Simulation summary

Cd5MgTe6 (Pm) by HSE06 -> E_f -0.7 eV atom⁻¹
ZnRhHf4 (P4/mmm), +3% biaxial strain in the (001) plane by PBEsol -> lowest q = 0 optical phonon frequency ν_opt (minus sign if imaginary) 57.18 1/cm
InGaBP3 (P63mc), -3% biaxial strain in the (0001) plane by sX-LDA (remark: doubtful: the gap is so narrow that the bands may be crossed or inverted) -> calculated direct gap E_g,dir 0.365 eV
B1 MgSe by HSEsol -> maximum phonon frequency at Γ (simulation cell) 332.5 1/cm
Ni2Ir2V (C2/m) by HSE06 (remark: without LO-TO splitting) -> highest Γ-point phonon frequency 240 1/cm
MnLa3Sb (P4mm) by optB88-vdW -> volume per atom 29 Å³/atom
Pt2BaAs (I-42d), at 0.5 GPa by r2SCAN -> volume per atom 27 Å³/atom
full-Heusler Ru2VSi, at 7.5 GPa by OFR2 (remark: not the ground state) -> volume per atom 12 Å³/atom
ScSbS2 (P1) by rev-vdW-DF2 -> hole effective mass m_h* harmonically averaged over directions 0.327 m₀
SiSe2 (Ibam) by HSE06+D3 -> volume per atom 30 Å³/atom; vs measured: volume = 28.28 Å³/atom (diffraction)
ordered Mg0.5Zn0.5S0.25Te0.5Se0.25 (Pm) by r²SCAN+SOC -> volume per atom 27 Å³/atom
Zr4N3O (Cmmm) by PBEsol -> D(E) averaged from about 0.2 eV below to about 0.2 eV above E_F 0.368 states/eV per atom, shear modulus (VRH average) 134.3 GPa, aggregate Young's modulus Y (VRH) 341.3 GPa, Hill-averaged Poisson ratio 0.270, aggregate compressional wave velocity V_P 7.577 km s⁻¹, speed of sound (shear waves, polycrystal) 4.252 km s⁻¹
NiTaP (P-6m2), on the lattice of HfNiP by PBEsol -> ρλ figure of merit for basal-plane transport 59.15 10⁻¹⁶ Ω m², c-axis resistivity–mean free path product 60.10 10⁻¹⁶ Ω m²
CaGeP2O8 (C2/m), on the lattice of CaSnP2O8 by HSE06 -> ⟨d_NN⟩ 1.632 Å, mean distance d_avg of the 6 nearest atoms from the Ge site 1.906 Å
L21 AlRu2Nb, +1.6% uniaxial strain along [001] by HSE06 (remark: without LO-TO splitting) -> highest Γ-point phonon frequency 312 1/cm
Ga5AlN4P2 (P3m1) by LDA -> D(E) averaged from about 0.4 eV below to about 0.4 eV above E_F 0.066 states/eV per atom
SnZnCu2S4 (P-42m), -2.4% biaxial strain in the (001) plane by HSEsol -> volume per atom 19 Å³/atom; vs measured: unstrained SnZnCu2S4 (I-4): volume = 20.02 Å³/atom (293 K, diffraction)
CoPSe (Pmn21) by MACE-MPA-0 (machine-learned potential) -> lowest q = 0 optical phonon frequency ν_opt (minus sign if imaginary) 135.4 1/cm
GaCl2Br (C2/m) by HSE06+D3 (remark: without LO-TO splitting) -> highest Γ-point phonon frequency 431 1/cm
Ni5V (P4/mmm) by WC -> magnetic moment 0.3 Bohr magnetons per atom
ordered ZnSe0.5S0.5 (P-4m2), 1 + 1 superlattice by vdW-DF-cx -> calculated band gap 1.5 eV
ordered K0.5Na0.5TlI2 (P2/m), -3% uniaxial strain along [100] by LDA -> energy difference ΔE with respect to the unstrained lattice 1.340 meV/atom, longitudinal stress in uniaxial tension (+) or compression (−) -0.362 GPa
Sn2ZrS4Se2 (Cm), +0.75% biaxial strain in the (010) plane by MN15-L -> calculated band gap 0.9 eV
rhombohedral Bi2Te3 by r²SCAN+rVV10 -> calculated direct gap E_g,dir 0.679 eV; vs measured: smallest direct gap = 0.18 eV
Pb2CaF6 (Immm) by SevenNet-0 (machine-learned potential) -> E_f -2.9 eV atom⁻¹
PtRu (P4/mmm), +2.25% shear strain between [100] and [001] by vdW-DF-cx -> lowest q = 0 optical phonon frequency ν_opt (minus sign if imaginary) 156.9 1/cm
BaHOBr (P63mc) by r2SCAN -> low-frequency dielectric constant 7
InTi3 (I4/mmm), +2% uniaxial strain along [001] by rSCAN -> D(E) averaged from about 0.2 eV below to about 0.2 eV above E_F 0.823 states/eV per atom, mean Fermi velocity ⟨v_F⟩ 2.733 10⁵ m/s
AgAu2 (I4/mmm) by r2SCAN -> ρλ figure of merit for basal-plane transport 10.22 10⁻¹⁶ Ω m², c-axis resistivity–mean free path product 8.970 10⁻¹⁶ Ω m²
ordered GeS0.5Te0.5 (Cm) by PBEsol -> calculated band gap 0.4 eV
AgMgLiTe2 (I-4m2) by HSE06 (remark: doubtful: it includes the strain energy of another functional's geometry) -> E_f -0.6 eV atom⁻¹
V2Se (P4/nmm), on the lattice of Ta2Se by HSE06+D3(BJ) (remark: without LO-TO splitting) -> highest Γ-point phonon frequency 319 1/cm